With mBJ, we obtain for Ga3P2Sb (I-4m2) (+1.6% (001) biaxial strain) a calculated band gap of 1.22 eV. Experimentally, Ga3P2Sb (alloy, F-43m) has a band gap of 1.7 eV (film, spectroscopic ellipsometry).

With r2SCAN+rVV10, we obtain for vanadium(IV) telluride (VTe2) (P-6m2) (+2% (0001) biaxial strain) a cell volume per atom of 27.6 Å3/atom. When unstrained VTe2 (C2/m) is measured, the volume is 24.47 Å³/atom (diffraction).

Calculations on RhOsFeGe (F-43m) with PBEsol+DMFT yield a long-time d-shell moment in the paramagnet (maximum over sites) of 2.738 Bohr magnetons and a maximum equal-time d-shell moment of 2.906 Bohr magnetons.

With r2SCAN, we obtain for Co4NiTa (F-43m) an a-axis length of 6.587 Å, a mass density of 11.05 g/cm3 and a mean distance to the closest neighbouring atom of 2.462 Å.

With MACE-MPA-0 (machine-learned potential), we obtain for CuHfSc2 (P4/mmm) (-0.5% uniaxial strain parallel to [001]) a cell volume per atom of 19.9 Å3/atom.

With PBEsol, we obtain for SnIn (P6_3/mmc) a cell volume per atom of 28.3 Å3/atom.

Calculations on Pt2HfS2Se4 (Cm) with BEEF-vdW (remark: doubtful: it relaxed to a cell whose proportions differ from the given one's by over 8%) yield a cell volume per atom of 24.5 Å3/atom.

Calculations on MoSbAs (C2/m) with r2SCAN yield a cell volume per atom of 19.7 Å3/atom.

With r2SCAN, we obtain for ScGaAl2N4 (P3m1) (+1% uniaxial strain along [0001], other dimensions held) a mean distance to the closest neighbouring atom of 1.939 Å, a shortest Al–neighbor distance in the first coordination shell of 1.907 Å and a maximum distance from Al to its first-shell neighbors of 1.944 Å.

Calculations on Br (Fmmm) (at 2 GPa) with r2SCAN+D3(BJ) yield a unit-cell parameter b of 6.542 Å, a c lattice constant of 9.497 Å, a mass density of 4.439 g/cm3, a mean distance to the closest neighbouring atom of 2.338 Å and an average distance from the Br site to its first coordination shell of 2.338 Å. In the lab, Br2 (orthorhombic, Cmce) at ambient pressure shows a density of 4.05 g/cm³ (123 K).

With PET-OMAD-S (machine-learned potential), we obtain for ZnPdPtHf (I-4m2) an elastic constant C44 of 81.51 GPa and a ν_VRH of 0.382.

With r2SCAN, we obtain for B2 RhAl (Pm-3m) (+2% uniaxial strain along [110], other dimensions held) a mean distance to the closest neighbouring atom of 2.579 Å, a shortest Rh–neighbor distance in the first coordination shell of 2.579 Å and a maximum distance from Rh to its first-shell neighbors of 2.613 Å.

With PBEsol, we obtain for Zn3Hg2Pb2Te7 (R3m) (in the unit cell of Cd2Hg2Zn3Te7) a minimum optical phonon frequency ω_min at the Γ point (imaginary modes negative) of -25.84 cm⁻¹.

Calculations on ordered In0.25Ga0.75P0.5Sb0.5 (R3m) (+1.5% shear deformation between [11-20] and [1-100]) with PBEsol yield a minimum optical phonon frequency ω_min at the Γ point (imaginary modes negative) of 27.18 cm⁻¹.

With PBEsol, we obtain for wurtz-stannite Cu2MgSiSe4 (+2.4% uniaxial strain parallel to [010]) a minimum optical phonon frequency ω_min at the Γ point (imaginary modes negative) of 40.91 cm⁻¹.

Calculations on Pd6Sc2ZrMg3 (Immm) with HISS yield a calculated band gap of 0.00 eV.

With HSE06, we obtain for GaGeO3 (P-31m) (-2.4% uniaxial strain parallel to [11-20]) a calculated smallest valence-to-conduction band gap at the same k-point of 4.189 eV.

With r2SCAN, we obtain for AlPd2LaMg (I-4m2) a N(E) within ~0.2 eV of EF of 0.530 states/eV per atom, an intraband plasma frequency ωp (isotropic average) of 4.810 eV, a free-carrier plasma energy in the ab plane of 5.235 eV, a Drude plasma frequency for light polarized along c of 3.821 eV, a ⟨ρλ⟩ (orientational average) of 12.99 10⁻¹⁶ Ω m² and an in-plane ρ0 × λ (⊥ c) of 10.88 10⁻¹⁶ Ω m².

With PBEsol, we obtain for ordered Sc0.25In0.25Ga0.5N (I-4) a static dielectric constant of 12.0.

Calculations on MnSe2 (P63/mmc) with BEEF-vdW (remark: not the ground state; without LO-TO splitting) yield a highest optical phonon frequency at Γ of 263 cm⁻¹.

With CHGNet 0.3.0 (machine-learned potential), we obtain for Sn5GeSi3C3 (Cm) a cell volume per atom of 20.5 Å3/atom.

Calculations on Mg6TeS5 (Cm) with PET-OMat-S+D3(BJ) (machine-learned potential) yield a cell volume per atom of 24.3 Å3/atom.

Calculations on Ti4Ni3PtGe4 (P-43m) with PET-OMAD-S (machine-learned potential) yield a compression modulus of 147 GPa.

With PBEsol, we obtain for In2Ba3O6 (I4/mmm) (+2% uniaxial strain parallel to [110]) a calculated smallest valence-to-conduction band gap at the same k-point of 1.382 eV.

With LDA, we obtain for ordered Si0.5Sn0.5 (Cm) (remark: without LO-TO splitting) a highest optical phonon frequency at Γ of 463 cm⁻¹.

With PBEsol+DMFT, we obtain for Pd5SbGe (P4/mmm) a long-time d-shell moment in the paramagnet (maximum over sites) of 0.020 Bohr magnetons, a maximum equal-time d-shell moment of 0.712 Bohr magnetons and a m*/m_band of 1.030.

Calculations on Ni2HfP2 (P-3m1) with r2SCAN+rVV10 (remark: doubtful: the average over energy may be far from the value at the Fermi level itself, and can even change the other way) yield a N(E) within ~0.2 eV of EF of 0.719 states/eV per atom.

Calculations on LiNa2O3 (Cm) with MACE-MPA-0 (machine-learned potential) yield a heat of formation of -1.27 eV/atom.

With SevenNet-l3i5 (machine-learned potential), we obtain for iron disilicide (FeSi2) (Fmmm) an ω_max(Γ) of the simulation cell of 383.7 cm⁻¹.

With PBEsol, we obtain for ordered HgS0.25Se0.5Te0.25 (Pmm2) a heat of formation of -0.18 eV/atom.

With HISS, we obtain for elemental chlorine (Cl) (Cmce) (under 2 GPa pressure) a calculated smallest valence-to-conduction band gap at the same k-point of 5.087 eV.

With MS-B86bl, we obtain for WTi2HfN4 (Pmm2) a N(E) within ~0.2 eV of EF of 0.398 states/eV per atom.